When S (P3121) is calculated with SevenNet-l3i5 (machine-learned potential) (remark: doubtful: it relaxed to a cell whose proportions differ from the given one's by over 8%; without LO-TO splitting), the maximum zone-center phonon frequency (no LO-TO splitting) is 456 cm-1. Experimentally, S (orthorhombic (rhombic), Fddd) has a highest zone-centre phonon of 473 cm⁻¹ (polycrystal, 300 K, Raman-active Ag internal mode, Raman scattering).

When monoclinic NbW2CN2 (Cm) (+1.5% (001) biaxial strain) is calculated with rev-vdW-DF2, the DOS within ~0.2 eV of E_F is 0.310 states/eV per atom, the strain energy is 10.29 meV/atom and the average in-plane stress (tensile positive) is 10.21 GPa.

When Nb2CN (P3m1) (+1.2% uniaxial strain along [1-100]) is calculated with PBEsol, the mean transverse strain ε_trans is -0.527 %.

When tetragonal Tl2Pb2FeO6 (I4/mmm) is calculated with PBE, the DOS within ~0.4 eV of E_F is 0.386 states/eV per atom, the electron spin polarization in an energy window around E_F is -16.14 % and the highest spin moment of any atom is 2.590 μ_B.

We ran PET-OMat-S (machine-learned potential) on YCo5 (P6/mmm) (+2.25% biaxial strain in the (0001) plane, other dimensions held) and found that its strain energy is 11.48 meV/atom and its average in-plane stress (tensile positive) is 5.695 GPa.

When monoclinic NaScMn4As4 (C2/m) (-1% (010) biaxial strain) is calculated with PBEsol, the volume is 15.4 Å³ per atom.

We ran PET-MAD-S 1.6 (machine-learned potential) on hexagonal ZrBeSi (P63/mmc) (-3% biaxial strain in (11-20), no Poisson relaxation) (remark: without LO-TO splitting) and found that its maximum zone-center phonon frequency (no LO-TO splitting) is 760 cm-1.

When an ultrathin sheet of MoReSe4 (isotropic in-plane strain of +2%) is calculated with PBE, the DOS within ~0.2 eV of E_F is 0.501 states/eV per atom.

We ran PET-MAD-S 1.6 (machine-learned potential) on monoclinic Mg10SSe8Te (Cm) and found that its lowest ω_opt(Γ) (< 0 if imaginary) is 46.08 cm-1.

When tetragonal BaTiO3 (P4mm) (-1% biaxial strain in the (001) plane) is calculated with rigid-ion Morse (force field) (remark: doubtful), the volume is 12.7 Å³ per atom. Measurements on unstrained BaTiO3 (P4mm) find a volume of 12.86 Å³/atom (diffraction).

When Ta3NiSi4 (Pm) is calculated with AM05, the volume is 14.3 Å³ per atom.

When monoclinic NaCuH2S2 (C2) is calculated with PBEsol, the E_f is -0.36 eV per atom.

When an ultrathin sheet of GeBi2Te4 (isotropic in-plane strain of +1%) is calculated with PBE, the computed direct band gap is 0.527 eV.

We ran rev-vdW-DF2 on InSc3O6 (Pm) (at 8 GPa) and found that its volume is 12.1 Å³ per atom.

When Y3Sc2InN6 (P3m1) (-1% biaxial strain in the (0001) plane) is calculated with PBE, the m_e* is 0.30 m_e.

We ran SevenNet-l3i5 (machine-learned potential) on monoclinic ScAlSi2O7 (C2) (remark: without LO-TO splitting) and found that its maximum zone-center phonon frequency (no LO-TO splitting) is 1061 cm-1.

We ran PBE on orthorhombic Pb2SnTiO6 (Pmm2) and found that its lattice parameter a is 3.868 angstrom, its lattice parameter b is 7.736 angstrom, its lattice constant c is 4.960 angstrom, its D_calc is 7.575 g/cm^3, its nearest-neighbor distance averaged over all atoms is 2.039 angstrom and its shortest interatomic distance involving Pb is 2.482 angstrom.

We ran GFN1-xTB (tight binding) on monoclinic WMoS4 (Pm) and found that its directionally averaged hole effective mass (harmonic mean) is 0.754 m_e.

We ran Tersoff (force field) on 39R-SiC (R3m) (+4.5% (0001) biaxial strain) and found that its strain energy is 70.44 meV/atom and its average in-plane stress (tensile positive) is 22.22 GPa.

When hexagonal CdS is calculated with PBE+D3(BJ), the computed bandgap energy is 1.06 eV. In experiments on it, the band gap is 2.4 eV (295 K).

When trigonal Ti3Se4Te2 (P-3m1) is calculated with rev-vdW-DF2, the volume is 23.4 Å³ per atom.

When Pb2MnHgO4 (P4/mmm) is calculated with PBE, the lattice parameter a is 3.762 angstrom, the lattice constant c is 10.30 angstrom, the D_calc is 8.358 g/cm^3 and the nearest-neighbor distance averaged over all atoms is 2.255 angstrom.

We ran PET-OMat-S (machine-learned potential) on Ni3P (Pm-3m) and found that its lowest ω_opt(Γ) (< 0 if imaginary) is 137.7 cm-1.

We ran GFN1-xTB (tight binding) on trigonal NbMoSSe3 (P3m1) (+1% biaxial strain in (0001), no Poisson relaxation) (remark: doubtful: it relaxed to a cell whose proportions differ from the given one's by over 8%) and found that its DOS within ~0.2 eV of E_F is 0.796 states/eV per atom, its strain energy is 1.743 meV/atom and its average in-plane stress (tensile positive) is 1.361 GPa.